Calculated properties

Calculations on ZrTi<sub>3</sub>VN<sub>5</sub> (110) (space group I4mm) (slab thickness = 6.5 Å) with r2SCAN (remark: doubtful: it includes the strain energy of another functional's geometry) yield a specific surface energy of 1.40 J/m2.
Calculations on NbMo<sub>5</sub> (010) (space group Cmmm) (slab thickness = 4.5 Å) with PBEsol yield a specific surface energy of 2.92 J/m2.
Calculations on B<sub>C</sub> (next to 1 Si and 3 Ti) in TiSiC<sub>2</sub> (space group R3m) (1 in every 14 substituted) with PET-OMat-S (machine-learned potential) yield a ΔE<sub>sub</sub> of 2.16 eV.
With HSEsol, we obtain for C<sub>Ge</sub> in a sheet of germanium monoselenide (biaxial ε<sub>∥</sub> = +0.75%, doping level 1 in 16) a VBM depth below vacuum of 5.44 eV.
Calculations on V<sub>Ga</sub>[0] in a sheet of gallium monosulfide (simulation box of 36 atoms) with PBE (remark: doubtful) yield an electron work function of 6.31 eV.
With BLYP, we obtain for magnesium metavanadate (010) (space group C2/m) (slab thickness = 5.2 Å) (remark: doubtful: it includes the strain energy of another functional's geometry) a specific surface energy of 0.27 J/m2.
With PBEsol, we obtain for NiAs-type zirconium monotelluride (10-10) (slab thickness = 6.4 Å) an average DOS within approximately ±0.2 eV of the Fermi level of 0.391 states/eV per atom.
Calculations on the (001) surface of MnSe2 (space group Pa-3) (11.6 Å film) with MACE-MPA-0 (machine-learned potential) (remark: not the ground state) yield a specific surface energy of 0.36 J/m2.
Calculations on L10 NiCu with PBEsol yield a unit cell dimension a of 2.464 Å, a lattice constant c of 3.538 Å, a theoretical density of 9.447 g/cm³, an average nearest-neighbour interatomic distance of 2.464 Å and a shortest interatomic distance of 2.464 Å.
Calculations on Na<sub>5</sub>LiC<sub>6</sub> (010) (space group Imm2) (slab thickness = 6.1 Å) with PBEsol yield a VBM depth below vacuum of 4.65 eV.
With SevenNet-0 (machine-learned potential), we obtain for B1 rubidium fluoride (001) (slab thickness = 14.4 Å) a specific surface energy of 0.15 J/m2.
With LDA, we obtain for ordered Hf<sub>0.125</sub>Zr<sub>0.125</sub>Ti<sub>0.75</sub>N (space group Amm2) (remark: doubtful: it includes the strain energy of another functional's geometry) an energy relative to the composition-weighted average of ZrTi<sub>3</sub>N<sub>4</sub> and HfTi<sub>3</sub>N<sub>4</sub> in their Cmmm forms of -0.152 meV/atom.
With MACE-MPA-0+D3(BJ) (machine-learned potential), we obtain for a sheet of cadmium(II) chloride (space group R-3m) (3 layers thick) an energy of cleavage of 0.21 J/m2.
With rVV10, we obtain for a sheet of SnSiTe (space group P4/nmm) (2 layers thick) an average nearest-neighbour interatomic distance of 2.961 Å, a height difference Δz between the highest and lowest atoms of 18.85 Å and an average spacing between neighboring layers of 10.88 Å.
With r2SCAN, we obtain for Ti<sub>2</sub>NbN<sub>3</sub> (001) (space group Immm) (slab thickness = 13.6 Å) an electron work function of 3.35 eV.
Experimentally, VFe (Pm-3m) has a saturation moment per atom of 0.41 μB (saturation magnetisation). With PBEsol, we obtain for VFe (space group R-3m) a net magnetic moment μ of 0.39 Bohr magnetons per atom.